Simulation summary

Fr4OCl2 in I4/mmm, (100) surface, 8.7 Å film | HISS | calculated band gap: 1.5 eV
Al₃Ga₂PAs₄ in R3m | r²SCAN+rVV10 | calculated band gap: 1.6 eV
AlTaTiN in P6̄m2 | HSE06 | electronic density of states near the Fermi level (within about 0.2 eV): 0.320 states/eV per atom
TaSi7C8 in Cm, neutral Ta-on-Si antisite (site 7 of 7), 32-atom cell | GFN1-xTB (tight binding) | electronic density of states near the Fermi level (within about 0.4 eV): 0.237 states/eV per atom
Au in R-3m, (0001) surface, 7.1 Å film | PBEsol+D3(BJ) (remark: doubtful) | electron work function: 5.3 eV [experimental value: Au (phase not stated): work function 5.2 eV (high vacuum, free of Hg or oil contamination)]
Ru₃Mn₈Nb in P3m1, neutral antisite ruthenium on the manganese sublattice (site 2 of 4), 36-atom cell | AM05 | electronic density of states near the Fermi level (within about 0.4 eV): 1.160 states/eV per atom
Al₃Au₂Ba in C2/m | PBEsol | V/N: 22 A^3/atom
Al₃Pd₁₂Nb in P4/mmm | r²SCAN | electronic density of states near the Fermi level (within about 0.4 eV): 0.525 states/eV per atom
AlPSiS in P3m1, atomically thin sheet, 1 layer | r²SCAN+D3(BJ)-ATM | formation energy: -0.6 eV atom⁻¹
TiTa2Mo in Immm, Sn substituting for Ta, 1 in 18 | PET-OMat-S (machine-learned potential) | ΔE_sub: -0.1 eV
Al₃In₃N₂As₄ in P3m1, sulfur substitutional on arsenic (site 3 of 4), 1 in 12 | LDA (remark: doubtful: it includes the strain energy of another functional's geometry) | ΔE_sub: -1.0 eV
Pb₃O₄ in Pbam, (100) surface, 17.0 Å film | LDA (remark: doubtful: it includes the strain energy of another functional's geometry) | E_surf: 0.4 J m-2
CoNiSi4 in Pmmn | TPSS | electronic density of states near the Fermi level (within about 0.4 eV): 0.195 states/eV per atom
SnIr₄Sr₂Sb₃ in P4̄m2, neutral strontium monovacancy, 30-atom cell, from the pure elements | optB88-vdW (remark: doubtful: it includes the strain energy of another functional's geometry) | defect formation enthalpy ΔHf: 3.3 eV
Zr4GaSnN2 in P-6m2, neutral Sn vacancy, 32-atom cell | HSE06 | electronic density of states near the Fermi level (within about 0.4 eV): 0.355 states/eV per atom
BiIrO₄ in P2₁/c, (001) surface, 3.7 Å film | HSE06 | calculated lowest direct bandgap: 1.814 eV
chalcopyrite CuBSe₂ | RS-DDH | calculated widest DOS gap near the Fermi level EF: 2.289 eV | calculated energy gap between occupied and unoccupied states: 2.289 eV
PtSnSe₄ in P3̄m1, aluminum substitutional on platinum, 25% Al | rVV10 | electronic density of states near the Fermi level (within about 0.4 eV): 0.319 states/eV per atom
Zr4ZnGa in I422, neutral Zr interstitial, 24-atom cell, from the pure elements | r²SCAN+rVV10+SOC (remark: doubtful: it includes the strain energy of another functional's geometry) | defect formation enthalpy ΔHf: 3.7 eV
Al₄Pd₅Ta in P4/mmm | PBEsol | formation energy: -0.8 eV atom⁻¹
RbFeO6I in P312, (11-20) surface, 10.1 Å film | r²SCAN | E_vac − E_VBM: 6.5 eV
SnGe₄Si₇ in Cm, indium substitutional on germanium (site 3 of 4), 1 in 12 | rev-vdW-DF2 (remark: doubtful: it includes the strain energy of another functional's geometry) | ΔE_sub: 0.9 eV
InAgAu₂Y₃Mg₂ in Amm2 | HSE06 | calculated band gap: 0.0 eV
Fe₂GdB₂ in I4/mmm, (100) surface, 5.4 Å film | HISS (remark: doubtful: it includes the strain energy of another functional's geometry) | E_surf: 1.9 J m-2
ordered Cd₀.₈Zn₀.₂O in R3m, (112̄0) surface, 5.2 Å film | HISS | calculated lowest direct bandgap: 2.758 eV [experimental value: Cd0.8Zn0.2O (alloy, Fm-3m): optical gap 2.52 eV (film, Optical gap)]
WZnO₄ in P2₁/c, (010) surface, 7.0 Å film | HSE06 | E_vac − E_VBM: 8.4 eV
scheelite VLuO₄, calcium substitutional on lutetium, 1 in 4 | r²SCAN+rVV10 | net spin magnetisation per cell: 1 μB | largest on-site spin moment: 0.112 μB
Ca2MnI6, Te substituting for I in a sheet, 1 in 24 | PBEsol | ΔE_sub: 1.8 eV
Pt₄SnSe₁₀ in P3̄m1, lead substitutional on tin, 1 in 4 | HSE06+D3(BJ) (remark: doubtful: the average over energy may be far from the value at the Fermi level itself, and can even change the other way) | electronic density of states near the Fermi level (within about 0.4 eV): 0.098 states/eV per atom
NiSr₈Ba₆ in R3̄, (0001) surface, 13.9 Å film | r²SCAN | electron work function: 2.5 eV
Rb3BiF6 in R3, neutral F vacancy (site 2 of 2), 30-atom cell | r²SCAN | net spin magnetisation per cell: 1 μB | largest on-site spin moment: 0.162 μB
CuZr₄As in P4/mcc, (101) surface, 6.2 Å film | HSE06 | electronic density of states near the Fermi level (within about 0.2 eV): 0.809 states/eV per atom